In₂GaAlO₆ in R3
functional: DFT (PBEsol)
theoretical lowest direct band-gap energy E_dir: 2.148 eV

MgZn₇S₆Se₂ in P3m1
functional: r2SCAN meta-GGA
theoretical lowest direct band-gap energy E_dir: 2.163 eV

GePS3 in Pc, on the lattice of SnPS3
functional: HSE06 hybrid DFT
theoretical lowest direct band-gap energy E_dir: 3.031 eV

Hf₄Sn₂SiGeO₁₆ in P4̄m2, under uniaxial strain of -3% in the [100] direction
functional: r2SCAN meta-GGA
remark: doubtful: the cells may differ in a second way, such as a distortion that only some of them made, so their differences needn't come from the stated change
theoretical lowest direct band-gap energy E_dir: 3.841 eV

ordered Cd₀.₂₅Zn₀.₇₅O in Cm, [100] axis strained by +2%, remaining dimensions unchanged
functional: HSE06@PBE
theoretical lowest direct band-gap energy E_dir: 1.822 eV
measured: Cd0.25Zn0.75O (alloy, P63mc): band gap = 2.46 eV (film, near-band-edge luminescence)

Y₂ScAlN₄ in R3̄m
functional: DFT (PBE)
theoretical lowest direct band-gap energy E_dir: 1.315 eV

BST 50/50 (BaSrTi₂O₆) in Pm, -0.8% (100) biaxial strain
functional: vdW-DF-cx
theoretical lowest direct band-gap energy E_dir: 2.289 eV
measured: BaSrTi2O6 (alloy, Pm-3m): smallest direct gap = 3.96 eV (film, optical transmittance)

CdZn₃Se₂Te₂ in P4̄m2
functional: HSE06@PBE
theoretical lowest direct band-gap energy E_dir: 1.497 eV